First-principles data

r²SCAN+D3(BJ) gives C4N5S3 (space group P-1, no. 2) (P = 4 GPa) an atomic volume of 11.7 Å^3/atom. In experiments on C4N5S3 (P-1) at ambient pressure, the volume is 14.26 Å³/atom (293 K, diffraction).
HSE06+D3 gives Hf4ZrS6Se4 (space group P3m1) an atomic volume of 24.0 Å^3/atom.
HSE06+D3 gives C8H12S4 (space group P-1, no. 2) (P = 4.5 GPa) an atomic volume of 9.0 Å^3/atom.
PET-MAD-S 1.6 (machine-learned potential) gives C11b Cr2Al (space group I4/mmm) (+2% uniaxial strain along [100]) an atomic volume of 12.5 Å^3/atom.